MnAsO4 (P21/c): calculated and measured properties

Volume: calculated: r2SCAN+U 12.04 Å³/atom; r2SCAN meta-GGA 11.99 Å³/atom | lab: 11.89 Å³/atom (293 K, diffraction)